Computed values

Within DFT-r2SCAN, a neutral As vacancy in AlB2PAs2 in Imm2 (30-atom cell, from the pure elements) is found to have an E_f of 4.57 eV.
cadmium tin phosphide chalcopyrite was studied in HISS, where its calculated largest spacing between adjacent energy levels near the Fermi level equals 1.595 eV and its calculated energy gap between occupied and unoccupied states equals 1.595 eV. Experiment gives CdSnP2 (I-42d) a band gap of 1.14 eV.
Co3 Ir1 Si2 in Pmc21 was studied in MACE-MPA-0 (machine-learned potential), where its incompressibility equals 237 GPa.
A neutral germanium monovacancy (site 3 of 3) in Ge4 In1 La2 Pt3 in P-4m2 (30-atom simulation cell) was studied in DFT-PBEsol, where its density of states within about 0.4 eV of the Fermi energy equals 0.416 states/eV per atom.
Within DFT (LDA), an arsenic atom occupying a nitrogen lattice site in N1 O1 Y2 in R-3m (1 of 7 replaced) (remark: doubtful: it includes the strain energy of another functional's geometry) is found to have a ΔE_sub of 3.87 eV.
Within HSEsol, Al13 Co1 Nb12 in P1 (pair in the middle configuration) (remark: doubtful: it includes the strain energy of another functional's geometry) is found to have an energy change ΔE on forming the pair from isolated defects of 0.394 eV.
Within PET-OMat-S (machine-learned potential), TaNiGa in I4mm is found to have an elastic modulus C44 of 105.4 GPa, an isotropic Poisson ratio (VRH) of 0.344, a longitudinal wave velocity of the polycrystalline aggregate of 4.651 km s⁻¹, a transverse elastic wave velocity in the polycrystal of 2.270 km s⁻¹ and a Debye temperature derived from elastic moduli of 312.8 K.
A neutral oxygen monovacancy in Fr1 O3 Sb1 in P-1 (30-atom simulation cell) was studied in r2SCAN+D3(BJ)-ATM (remark: doubtful: it relaxed to a cell whose proportions differ from the given one's by over 8%), where its calculated largest spacing between adjacent energy levels near the Fermi level equals 2.100 eV and its calculated energy gap between occupied and unoccupied states equals 2.100 eV.
Within r2SCAN+D3(BJ), Mo3 S5 Se1 Ta1 Te2 in Cm is found to have a density of states within about 0.4 eV of the Fermi energy of 0.303 states/eV per atom and a mixing energy relative to TaMo3Se6Te2 and TaMo3S6Te2 in the Cm structure of -7.393 meV per atom.
Within PET-OMat-S (machine-learned potential), Ge1 Ni6 Zn2 in P-62m is found to have a lowest q = 0 optical phonon frequency ν_opt (minus sign if imaginary) of 55.67 cm^-1.
A neutral sulfur-on-zirconium antisite defect (site 2 of 2) in zirconium disulfide in C2/m (supercell of 36 atoms, under sulfur-rich conditions) was studied in DFT-r2SCAN, where its E_f equals 1.87 eV.
Within DFT (LDA), a neutral copper-on-magnesium antisite defect in Ag1 Cu1 Ir1 Mg3 Y3 in P3 (27-atom supercell, referenced to the pure elements) (remark: doubtful: it includes the strain energy of another functional's geometry) is found to have an E_f of 0.66 eV.
Within DFT-r2SCAN, a neutral silver monovacancy (site 1 of 2) in Ag3 Pd12 Rh1 in P4/mmm (32-atom supercell, referenced to the pure elements) is found to have an E_f of 1.56 eV.
Within DFT-r2SCAN, a thin film exposing the (110) face of Ir1 Rh1 W2 (~8 Å thick, outermost Rh replaced by Co) (remark: doubtful: the cell isn't fully relaxed) is found to have an electron work function of 4.61 eV.
Within r2SCAN+rVV10, a (11-20) slab of Co3 Zn1 in P-6m2 (slab thickness = 5.0 Å) (remark: doubtful) is found to have a spin polarization P close to the Fermi level of -46.17 %.
An iron atom occupying a molybdenum lattice site in Al1 Mo1 W2 in Ama2 (1 of 8 replaced) was studied in r2SCAN+rVV10, where its ΔE_sub equals 1.49 eV.
V substituting for Ti (site 2 of 2) in AgCrTiS4 in P2 (1 in 4) was studied in DFT-r2SCAN, where its calculated energy gap between occupied and unoccupied states equals 0.073 eV.
A neutral molybdenum monovacancy (site 2 of 6) in Hf1 Mo14 V1 in Cmmm (32-atom simulation cell) was studied in mBEEF, where its density of states within about 0.4 eV of the Fermi energy equals 0.657 states/eV per atom.
Ag1 Co4 Mn1 Se3 Te5 in Cm was studied in DFT-PBEsol, where its mean atomic volume equals 20.6 Å^3/atom.
Within DFT-r2SCAN, Cu1 P1 Pt5 in P4/mmm is found to have a lattice constant a of 3.870 Å and a c of 6.932 Å.
A bismuth atom occupying a niobium lattice site in 1T-niobium ditelluride in P-3m1 (x_Bi = 11.1%) was studied in HSE06+D3(BJ) (remark: doubtful: the cells may differ in a second way, such as a distortion that only some of them made, so their differences needn't come from the stated change), where its density of states within about 0.4 eV of the Fermi energy equals 0.364 states/eV per atom.
Within DFT (LDA), Cd substituting for Y (site 2 of 2) in YInO3 in P63cm (1 in 6) is found to have a total spin moment per cell of 0.999 Bohr magnetons and a maximum spin magnetic moment on a single atom of 0.134 Bohr magnetons.
Cd1 K2 S4 Sn1 in C2 was studied in DFT (LDA), where its electron band mass equals 0.31 mₑ.
Within DFT-r2SCAN, a neutral lithium interstitial in Al1 As2 Ga3 P2 in Pm (32-atom supercell, referenced to the pure elements) is found to have an E_f of 0.74 eV.
Within HSE12+SOC, a (010) slab of Ir5 Mo1 in C2/m (slab thickness = 3.8 Å) is found to have an electron work function of 5.24 eV.
Within MVS, the (010) surface of Ca2PtAu in Amm2 (7.8 Å film) is found to have a density of states within about 0.2 eV of the Fermi energy of 0.374 states/eV per atom.
Fe2 Ga3 in P-3m1 was studied in optB86b-vdW (remark: doubtful: it includes the strain energy of another functional's geometry), where its formation energy equals -0.15 eV/atom.
Within r2SCAN+rVV10, Pb substituting for Sn (site 3 of 3) in Sn5BiSe6 in C2/m (1 in 20) (remark: doubtful: the cells may differ in a second way, such as a distortion that only some of them made, so their differences needn't come from the stated change) is found to have a density of states within about 0.4 eV of the Fermi energy of 0.326 states/eV per atom.
Within DFT-PBEsol, a (100) slab of Pb2 Se1 Te1 in P4/nmm (slab thickness = 8.9 Å) is found to have a calculated direct gap Eg,dir of 0.880 eV. When bulk PbSe0.5Te0.5 (alloy, Fm-3m) is measured, the band gap is 0.3 eV (300 K, optical gap).
A sodium atom occupying a calcium lattice site in Ca2 Fe1 O6 Pb1 in P21/c (1 of 8 replaced) was studied in DFT-r2SCAN (remark: not the ground state), where its total spin moment per cell equals 15 Bohr magnetons and its maximum spin magnetic moment on a single atom equals 3.213 Bohr magnetons.
Ag4 La1 Mg5 in P4/mmm was studied in PET-MAD-S 1.6 (machine-learned potential), where its incompressibility equals 53 GPa.
Within MACE-MPA-0 (machine-learned potential), a neutral boron monovacancy (site 2 of 2) in Al3 B4 Er1 O12 in R32 (40-atom supercell, referenced to the pure elements) is found to have an E_f of 10.40 eV.